Simulation summary

Calculations on ZnAl2O4 spinel (Fd-3m) with PET-OMAD-S (machine-learned potential) yield a maximum zone-centre phonon frequency ω_max of the modelled cell of 746.5 cm^-1.

With DFT (LDA), we obtain for rock-salt tantalum(IV) carbide (-0.8% equibiaxial strain in (001)) a cell volume per atom of 10.7 Å3/atom. When unstrained TaC (Fm-3m) is measured, the volume is 11.04 Å³/atom (diffraction).

With HSE06@PBE, we obtain for zinc-blende cadmium(II) selenide (F-43m, No. 216) (-0.8% equibiaxial strain in (001)) a computed Eg^dir of 1.362 eV. Experiment gives unstrained CdSe (sphalerite, F-43m) a band gap of 1.7 eV (300 K, direct).

Calculations on ordered In₀.₂₅Ga₀.₇₅As (I-42m, No. 121) with DFT (LDA) (remark: doubtful: the result may owe much to the strain of another method's geometry) yield a computed bandgap energy of 0.00 eV. As measured, In0.25Ga0.75As (alloy, F-43m) has a band gap of 1.18 eV (film, strained on GaAs, optical measurement).

With DFT-PBE, we obtain for TiS (P-6m2) (remark: doubtful) an average DOS within approximately ±0.2 eV of the Fermi level of 0.207 states/eV per atom.

Calculations on Ge5Si (P3m1) with rev-vdW-DF2 yield a computed bandgap energy of 0.00 eV.

With DFT (LDA), we obtain for GaAl2Sb3 (P3m1) a cell volume per atom of 28.2 Å3/atom.

Calculations on AgCu₂Ge (Fm-3m, No. 225) with DFT (LDA) yield a formation energy per atom of 0.09 eV atom⁻¹.

Calculations on InGa₂AlAs₄ (P-4m2, No. 115) with PBE+D3 (remark: doubtful: the gap is so narrow that the bands may be inverted) yield an effective mass of electrons of 0.02 mₑ.

With DFT-PBE, we obtain for SrZn₂N₂ (P-3m1, No. 164) a B0 of 109 GPa.

Calculations on Mg4Ni3AgSb4 (P-43m) with DFT (LDA) yield an energy of mixing ΔE_mix (reference states: MgNiSb and MgAgSb, both in space group F-43m) of -2.007 meV per atom.

With GFN1-xTB (tight binding), we obtain for CSi₇ (P3m1, No. 156) a computed bandgap energy of 0.00 eV.

With DFT-PBEsol, we obtain for Nb₃In (Fm-3m, No. 225) a shear modulus (VRH average) of 9.60 GPa, a Young's modulus (Voigt–Reuss–Hill average) of 28.25 GPa, a mixing enthalpy (reference states: Nb and In, both in space group Im-3m) of 90.48 meV per atom and a polycrystalline Poisson's ratio ν (Hill average) of 0.472.

With DFT-r2SCAN, we obtain for ordered Ge₀.₂₅Si₀.₇₅ (Fmm2, No. 42) (uniaxial ε_[100] = +2%, ε⊥ = 0) a computed bandgap energy of 0.29 eV.

Calculations on antifluorite disodium selenide (+2% equibiaxial strain in (110)) with DFT (LDA) yield a cell volume per atom of 25.4 Å3/atom. When unstrained Na2Se (Fm-3m) is measured, the volume is 26.31 Å³/atom (diffraction).

With DFT-PBEsol, we obtain for RuCuNb₂ (P4/mmm, No. 123) an average DOS within approximately ±0.2 eV of the Fermi level of 0.791 states/eV per atom, an average Fermi velocity of 3.315 10⁵ m/s, a shear modulus (VRH average) of 53.78 GPa, a Young's modulus (Voigt–Reuss–Hill average) of 148.6 GPa, a single-crystal elastic constant C11 of 269.7 GPa and a single-crystal elastic constant C12 of 174.8 GPa.

With DFT-PBEsol, we obtain for zircon lutetium vanadate a single-crystal elastic constant C44 of 46.51 GPa, a polycrystalline Poisson's ratio ν (Hill average) of 0.334, a longitudinal sound velocity vl (polycrystalline) of 5.905 km/s, a polycrystalline transverse sound velocity of 2.946 km/s and a Debye temperature (elastic) of 421.9 K.

With vdW-DF, we obtain for vacancy-ordered double perovskite Rb2TeBr6 (Fm-3m) a cell volume per atom of 36.7 Å3/atom.

Calculations on antifluorite dimagnesium germanide (Fm-3m, No. 225) with DFT-PBE yield a cell volume per atom of 22.1 Å3/atom.

Calculations on boron monophosphide (BP) (P-6m2, No. 187) with GFN1-xTB (tight binding) (remark: doubtful: it relaxed to a cell whose proportions differ from the given one's by over 8%) yield an average DOS within approximately ±0.2 eV of the Fermi level of 0.421 states/eV per atom, an average Fermi velocity of 10.13 10⁵ m/s and an energy difference ΔE with respect to the zincblende phase of 1162 meV per atom.

With DFT-PBEsol, we obtain for B2 LuAu (Pm-3m, No. 221) (-1.5% equibiaxial strain in (001)) an e-ph resistivity at room temperature (I ∥ ab) of 18.28 uOhm cm, a phonon-limited resistivity along the c axis at room temperature of 18.25 uOhm cm, an electron-phonon mass enhancement parameter λ of 0.446 and an average distance an electron travels between collisions at room temperature of 6.460 nm.

With DFT-PBEsol, we obtain for Rb (Im-3m) (-1.6% biaxial strain in the (001) plane) (remark: doubtful: the k-mesh, or the interpolation on it, may be too coarse) a density of 1.625 g cm⁻³, a mean nearest-neighbor separation of 4.845 Å, a d_min(Rb–first shell) of 4.845 Å, a longest Rb–X distance (X = first-shell neighbor) of 4.845 Å and a strain perpendicular to the (001) plane of 4.237 %. In experiments on unstrained Rb (cubic, Im-3m), the density is 1.53 g/cm³.

Calculations on gallium monoarsenide (GaAs) (under uniaxial strain of -1.2% in the [110] direction) with rSCAN yield a cell volume per atom of 22.8 Å3/atom. In the lab, unstrained GaAs (F-43m) shows a volume of 22.59 Å³/atom (diffraction).

Calculations on WMoGeSi (Pmm2, No. 25) with DFT-PBEsol yield an intrinsic resistivity at 300 K of 17.5 uOhm cm.